Task: estimate the rigid-ion Morse (force field) result for SiGeO₄ (No. 1) (pressurized to 6 GPa).
Answer: wavenumber of the lowest-lying optical phonon at the Brillouin zone centre (negative if imaginary) 101.5 cm^-1

Q: What does DFT-r2SCAN give for WNi₂Al (No. 194)?
A: The formation energy per atom is -0.15 eV atom⁻¹.

Task: estimate the DFT-HSE06 result for silicon (No. 12) (uniaxial ε_[100] = +2%, ε⊥ = 0).
Answer: computed min. direct gap 1.239 eV
When unstrained Si (phase not stated) is measured, the smallest direct gap is 3.45 eV (5 K, at Γ point).

Q: What does DFT-HSE06 give for Mg₂Cd₂HgSeTe₄ (No. 8) (under biaxial strain of -1% in the (010) plane)?
A: The computed min. direct gap is 1.610 eV, the E_strained − E_unstrained is 1.392 meV atom⁻¹ and the average in-plane stress (tensile positive) is -0.668 GPa.

Task: estimate the rev-vdW-DF2 result for tellurium disulfide (No. 164) (under biaxial strain of +1.5% in the (0001) plane).
Answer: E_strained − E_unstrained 3.474 meV atom⁻¹ and average in-plane stress (tensile positive) 1.496 GPa

Q: What does BEEF-vdW give for anti-CdCl2-type diyttrium carbide (under biaxial strain of -0.8% in the (0001) plane)?
A: The V/N is 22.6 Å³/atom.
Experiment gives unstrained Y2C (R-3m) a volume of 22.71 Å³/atom (diffraction).

Q: What does WC give for HfTiNbZn (No. 99)?
A: The computed energy band gap is 0.00 eV.

Q: What does DFT-PBEsol give for MgAg₃B (No. 194)?
A: The V/N is 15.3 Å³/atom.

Q: What does SG4 give for Ga₆AlAsSb₆ (No. 44) (-1% [100] uniaxial strain)?
A: The E_strained − E_unstrained is 0.788 meV atom⁻¹ and the applied uniaxial stress (σ > 0 for tension) is -0.861 GPa.

Q: What does DFT-PBEsol give for KZn2AlS4 (I-42m) (remark: doubtful)?
A: The directionally averaged hole effective mass (harmonic mean) is 1.644 mₑ.

Task: estimate the DFT-PBEsol result for Cs₂Li₄BiSb (No. 25) (remark: doubtful).
Answer: directionally averaged hole effective mass (harmonic mean) 0.281 mₑ

Q: What does DFT-PBEsol give for Fr₂Rb₂Ag₄Te₃Se (No. 8)?
A: The incompressibility is 28 GPa.

Task: estimate the DFT-r2SCAN result for Sr2Ta2O7 (Cmcm) (+1.12% shear strain between [100] and [001]) (remark: without LO-TO splitting).
Answer: highest optical phonon frequency at Γ 878 cm^-1

Task: estimate the DFT (LDA) result for LiScSe₂ (No. 166).
Answer: directionally averaged hole effective mass (harmonic mean) 0.373 mₑ

Task: estimate the DFT-HSE06 result for ScGa₂N₃ (No. 71) (with the lattice vectors of ScIn₂N₃).
Answer: computed min. direct gap 1.314 eV

Q: What does DFT (LDA) give for InAl₃As₂Sb₂ (No. 160)?
A: The V/N is 26.6 Å³/atom.

Task: estimate the rVV10+SOC result for B2 PtAl (remark: without LO-TO splitting).
Answer: highest optical phonon frequency at Γ 210 cm^-1

Task: estimate the DFT-r2SCAN result for MnPd₂PtO₆ (No. 65).
Answer: magnetic moment 0.47 μB/atom

Task: estimate the DFT-PBEsol result for Ca₃MgSc₂Ag₆ (No. 107).
Answer: formation energy per atom -0.27 eV atom⁻¹

Task: estimate the GLLB-SC result for TlKCl₂ (No. 166).
Answer: computed energy band gap 6.62 eV

Q: What does vdW-DF-C09 give for ZrTaSi₂Te₂ (No. 74) (remark: doubtful: it includes the strain energy of another functional's geometry)?
A: The mixing energy relative to TaSiTe and ZrSiTe in the P4/nmm structure is 7.100 meV atom⁻¹.

Task: estimate the DFT-PBEsol result for strontium metavanadate (No. 12) (pressurized to 4 GPa).
Answer: static dielectric constant κ 24.2

Q: What does DFT-r2SCAN give for CGe3Si8 (P3m1)?
A: The V/N is 19.1 Å³/atom.

Task: estimate the DFT-r2SCAN result for Cs₂KRbAu₄Se₄ (No. 44) (uniaxial ε_[100] = +2%, ε⊥ = 0).
Answer: E_strained − E_unstrained 1.475 meV atom⁻¹ and applied uniaxial stress (σ > 0 for tension) 0.661 GPa